When Zr2ZnGa in P4/mmm is calculated with DFT (r2SCAN), the mean atomic volume is 18.5 Å3/atom.
When K$_4$CdAs$_2$ in #166 is calculated with WC, the mean atomic volume is 37.6 Å3/atom. As measured, it has a volume of 38.42 Å³/atom (diffraction).
We ran PET-OMAD-S (machine-learned potential) on CuNi$_2$Al$_3$ in #123 and found that its mean atomic volume is 12.1 Å3/atom.
We ran MACE-MPA-0 (machine-learned potential) on hexagonal Ga$_2$S$_3$ (+1% biaxial strain parallel to (0001)) and found that its mean atomic volume is 23.4 Å3/atom. Experiment gives unstrained Ga2S3 (Cc) a volume of 21.34 Å³/atom (294 K, diffraction).
We ran hybrid DFT (HSE06) on ordered In$_{0.5}$Ga$_{0.5}$P$_{0.5}$Sb$_{0.5}$ in #25 (uniaxial strain ∥ [100]: +3%) and found that its mean atomic volume is 27.5 Å3/atom.
When GaGe3C3N in Pm is calculated with DFT (r2SCAN), the mean atomic volume is 11.8 Å3/atom.
When CuGaSeTe in #24 (+0.8% biaxial strain parallel to (100)) is calculated with DFT (r2SCAN), the mean atomic volume is 24.7 Å3/atom.
When Mo$_3$TiC$_2$Ge$_2$ in #156 is calculated with r²SCAN+SOC, the mean atomic volume is 13.3 Å3/atom.
When SrCoRuGe2 in I-4m2 is calculated with GAM, the mean atomic volume is 18.9 Å3/atom.
When Ti$_2$WIn in #123 (uniaxial strain ∥ [110]: +1%) is calculated with hybrid DFT (HSE06), the mean atomic volume is 17.4 Å3/atom.
When BiO$_2$ in #15 (uniaxial strain ∥ [001]: +2%) is calculated with HISS, the mean atomic volume is 14.3 Å3/atom. Experiment gives unstrained BiO2 (C2/c) a volume of 13.98 Å³/atom (diffraction).
When Sn2As2Te5 in Cm is calculated with DFT-LDA, the mean atomic volume is 29.4 Å3/atom.
We ran PET-OMat-S (machine-learned potential) on CuAl2-type CuIn$_2$ in #140 and found that its mean atomic volume is 20.4 Å3/atom.
We ran DFT (PBEsol) on LaRhNiGa2 in I-4m2 and found that its mean atomic volume is 17.7 Å3/atom.
When Rb2Pt3Se4 in Fmmm is calculated with hybrid DFT (HSE06), the mean atomic volume is 28.5 Å3/atom.
When PtAu$_2$Al in #119 is calculated with EAM (force field), the mean atomic volume is 16.1 Å3/atom.
When MgTiIrGa in #216 is calculated with hybrid DFT (HSE06), the mean atomic volume is 14.8 Å3/atom.
We ran PET-OMat-S (machine-learned potential) on BaRh$_2$Zn in #12 and found that its mean atomic volume is 24.4 Å3/atom.
When ErZnAsO in #166 is calculated with DFT (PBEsol), the mean atomic volume is 17.0 Å3/atom.
We ran DFT (PBEsol) on ordered Al$_2$STe$_{1.5}$Se$_{0.5}$ in #1 and found that its mean atomic volume is 27.3 Å3/atom.
When Y$_2$ZnSi$_2$ in #71 is calculated with HSE12s, the mean atomic volume is 20.4 Å3/atom.
When ZnLaPtAu in R3m is calculated with DFT (PBEsol), the mean atomic volume is 20.8 Å3/atom.
When MgSO$_4$ in #82 is calculated with DFT (PBEsol), the mean atomic volume is 17.2 Å3/atom. In experiments on MgSO4 (Pnma), the volume is 11.30 Å³/atom (4 K, diffraction).
We ran DFT (r2SCAN) on chalcopyrite AgFeSe$_2$ in #122 and found that its mean atomic volume is 24.0 Å3/atom.
When LaHg$_3$Al in #107 (-0.5% biaxial strain parallel to (001)) is calculated with DFT (r2SCAN), the mean atomic volume is 24.0 Å3/atom.
We ran Stillinger-Weber (force field) on ordered Hg$_{0.125}$Zn$_{0.875}$Te in #156 and found that its mean atomic volume is 29.0 Å3/atom.
When Rb2CdF6 in Fm-3m is calculated with DFT-LDA, the mean atomic volume is 15.3 Å3/atom.
We ran hybrid DFT (HSE06) on Mg$_7$Se$_2$Te$_5$ in #160 and found that its mean atomic volume is 31.5 Å3/atom.
We ran DFT (r2SCAN) on ordered InP$_{0.4}$As$_{0.4}$Sb$_{0.2}$ in #160 and found that its mean atomic volume is 28.6 Å3/atom.
We ran MS2 on YCoGa$_5$ in #123 and found that its mean atomic volume is 16.6 Å3/atom.
When Rb$_2$SnCl$_2$I$_4$ in #12 is calculated with PET-OMat-S (machine-learned potential), the mean atomic volume is 42.1 Å3/atom.
We ran GAM on CoAg$_4$Sn in #12 and found that its mean atomic volume is 18.4 Å3/atom.